Computed values

[MACE-MPA-0 (machine-learned potential)] HfTi2NbO8 (space group Imm2): atomic volume = 12 Å^3/atom
[RPBE] AlH3 (space group Pnnm): atomic volume = 10 Å^3/atom [observed: volume 9.52 Å³/atom (293 K, diffraction)]
[MACE-MPA-0 (machine-learned potential)] Cs3RbClI3 (space group R-3m), +1% biaxial strain in the (10-10) plane: atomic volume = 47 Å^3/atom
[PET-MAD-S 1.6 (machine-learned potential)] Au3Ag2Sn (space group C2/m), -1.5% biaxial strain in the (001) plane: atomic volume = 18 Å^3/atom
[SevenNet-0 (machine-learned potential)] CaAl2ZrSe6 (space group I-42m): atomic volume = 22 Å^3/atom
[DFT-PBEsol] In3Cu3Sn2 (space group Pmm2): atomic volume = 20 Å^3/atom
[MS2] VNbO4 (space group I-4m2), spins ferromagnetic: atomic volume = 12 Å^3/atom
[MACE-MPA-0 (machine-learned potential)] gamma-TiH (space group P42/mmc), -2.4% biaxial strain in the (001) plane: atomic volume = 10 Å^3/atom